formula & symmetry & system & experiment & functional & volume [A^3/atom] \\
\hline
TiIn2Ge & P63/mmc & - & - & r2SCAN meta-GGA & 21.5 \\
ZnRb$_2$Sb$_2$Te$_5$ & C2/m, #12 & - & - & HSEsol & 35.6 \\
divanadium pentoxide & P2$_1$/m, #11 & no spin & V2O5 (Pmmn): volume = 12.65 Å³/atom (diffraction) & r2SCAN+U+rVV10 & 12.9 \\
InSnBSe5 & P3 & - & - & r2SCAN+rVV10 & 23.8 \\
GaS$_2$ & Cc, #9 & - & - & r2SCAN+rVV10 & 23.7 \\
In$_2$GeSe$_4$ & C2/m, #12 & - & - & r2SCAN+rVV10 & 24.9 \\
SrTaSO7 & Aea2 & - & - & r2SCAN meta-GGA & 13.9 \\
Mo$_2$SrO$_5$ & C2/m, #12 & - & - & r2SCAN meta-GGA & 12.0 \\
Bi$_3$Cr$_2$ & P-3m1, #164 & - & - & r2SCAN+rVV10 & 26.6 \\
TiYSr$_3$O$_6$ & R-3c, #167 & - & - & r2SCANh & 14.4 \\
Ga$_5$InN$_4$ & R-3m, #166 & - & - & r2SCAN meta-GGA & 13.9 \\
Zn3TeSe2 & I-4m2 & - & - & r2SCAN+rVV10 & 24.2 \\
AlAu & Pnma, #62 & no spin & - & r2SCAN meta-GGA & 17.3 \\
Mo2O5 & P-1 & - & - & r2SCAN+U & 15.5 \\
HfSi$_2$N$_4$ & C2/c, #15 & - & - & r2SCAN meta-GGA & 11.3 \\
BiCu$_5$Y$_2$ & Amm2, #38 & - & - & r2SCAN meta-GGA & 19.3 \\